Calculated properties

We ran SevenNet-0 (machine-learned potential) on AlGa2P3 (P3m1) and found that its G_Hill is 28.54 GPa, its VRH Young's modulus is 75.97 GPa, its C11 is 117.1 GPa, its C12 is 56.40 GPa, its C13 is 51.53 GPa and its C33 is 120.7 GPa.
When Bi2CdMg2 (P-3m1) is calculated with PET-OMat-S (machine-learned potential), the G_Hill is 5.15 GPa, the VRH Young's modulus is 14.77 GPa, the C11 is 44.17 GPa, the C12 is 41.82 GPa, the C13 is 28.57 GPa and the C33 is 54.06 GPa.
We ran LDA on BrCs2PRb2 (R-3m) and found that its G_Hill is 4.56 GPa, its VRH Young's modulus is 12.05 GPa, its C11 is 21.98 GPa, its C12 is 11.14 GPa, its C13 is 8.35 GPa and its C33 is 10.74 GPa.
When Fe2Ni (I4/mmm) is calculated with MEAM (force field), the G_Hill is 60.89 GPa, the VRH Young's modulus is 163.6 GPa, the Poisson's ratio ν_H in the Hill approximation is 0.343, the v_L (polycrystal) is 5.604 km/s, the speed of sound (shear waves, polycrystal) is 2.738 km/s and the θ_D^el is 404.4 K. Experimentally, Fe2Ni (alloy, Fm-3m) has a Debye temperature of 372.7 K (from elastic constants, from ultrasonic elastic constants at 298 K).